DFT results

With sX-LDA, we obtain for InAsS<sub>3</sub> (C2/m, #12) a computed E<sub>g</sub> of 1.3 eV. Calculations on Mg<sub>3</sub>CuO<sub>4</sub> (Pm-3m, #221) with DFT-HSE06 yield a computed E<sub>g</sub> of 0.0 eV. As measured, CdSe (F-43m) has a band gap of 1.71 eV (zinc blende). Calculations on zinc-blende CdSe (F-43m, #216) with DFT-r2SCAN yield a computed E<sub>g</sub> of 1.0 eV. Calculations on Tl<sub>2</sub>Ga<sub>2</sub>AlAs<sub>5</sub> (I-4m2, #119) with DFT-PBEsol yield a computed E<sub>g</sub> of 0.0 eV. Calculations on Au<sub>7</sub>Rh (Fm-3m, #225) (at the lattice parameters of Ir<sub>7</sub>Rh) with DFT-HSE06 yield a computed E<sub>g</sub> of 0.0 eV. Measurements on unstrained SiC (2H, P63mc) find a band gap of 3.3 eV (298 K, indirect, approximate). With PBEsol+D3(BJ), we obtain for 2H-SiC (uniaxial [1-100] strain of +1.6%) a computed E<sub>g</sub> of 2.2 eV. Calculations on Hf<sub>2</sub>ZrWN<sub>4</sub> (Pmm2, #25) with DFT-PBEsol yield a computed E<sub>g</sub> of 0.0 eV. Calculations on Cu<sub>2</sub>GeS<sub>2</sub>Te (Imm2, #44) (12 GPa) with r2SCANh yield a computed E<sub>g</sub> of 1.1 eV. With RS-DDH+SOC, we obtain for Ba3Lu2S6 (I4/mmm) a computed E<sub>g</sub> of 2.8 eV. With HISS, we obtain for Sr<sub>2</sub>Si<sub>3</sub>Al<sub>5</sub> (P-4m2, #115) a computed E<sub>g</sub> of 0.0 eV. Calculations on AuPd<sub>4</sub> (I4/mmm, #139) with DFT-PBEsol yield a computed E<sub>g</sub> of 0.0 eV. In experiments on unstrained ZnTe (F-43m), the band gap is 2.26 eV. With DD-RSH-CAM, we obtain for zinc-blende ZnTe (shear strain of +3% between the [001] and [110] directions) a computed E<sub>g</sub> of 2.3 eV. Calculations on HfZr<sub>5</sub>Al<sub>3</sub>N<sub>3</sub> (Cm, #8) (at the lattice parameters of HfZr<sub>5</sub>Ga<sub>3</sub>N<sub>3</sub>) with DFT-HSE06 yield a computed E<sub>g</sub> of 0.0 eV. Calculations on Au2AsPO8 (C2) with DFT-HSE06 yield a computed E<sub>g</sub> of 3.6 eV. Calculations on AgPd<sub>2</sub>Sn (P4mm, #99) with DFT-PBEsol yield a computed E<sub>g</sub> of 0.0 eV. Calculations on AuSnSb (P3m1, #156) (6 GPa) with DFT-PBEsol yield a computed E<sub>g</sub> of 0.0 eV. With HSE06+D3(BJ), we obtain for ordered W<sub>0.5</sub>Mo<sub>0.5</sub>S<sub>1.75</sub>Se<sub>0.25</sub> (P3m1, #156) a computed E<sub>g</sub> of 1.1 eV. Calculations on ordered Ga<sub>0.4</sub>Al<sub>0.6</sub>P<sub>0.6</sub>Sb<sub>0.4</sub> (Imm2, #44) with mBEEF yield a computed E<sub>g</sub> of 1.3 eV. Calculations on PdFeOTe (P4/nmm) (at 4.5 GPa) with LDA+U yield a computed E<sub>g</sub> of 0.0 eV. Calculations on WGe<sub>2</sub> (I4/mmm, #139) (+2% (001) biaxial strain) with OFR2 yield a computed E<sub>g</sub> of 0.0 eV. With rev-vdW-DF2, we obtain for Pt<sub>2</sub>B (P6<sub>3</sub>/mmc, #194) a computed E<sub>g</sub> of 0.0 eV. Calculations on AlLa<sub>2</sub> (P4/mmm, #123) (at the lattice parameters of MgLa<sub>2</sub>) with DFT-PBEsol yield a computed E<sub>g</sub> of 0.0 eV. Calculations on NiCuSn<sub>4</sub> (P4/mmm, #123) (shear strain of +2.4% between the [110] and [001] directions) with DFT-PBEsol yield a computed E<sub>g</sub> of 0.0 eV. With DFT-HSE06, we obtain for TiMo<sub>7</sub> (P4/mmm, #123) a computed E<sub>g</sub> of 0.0 eV.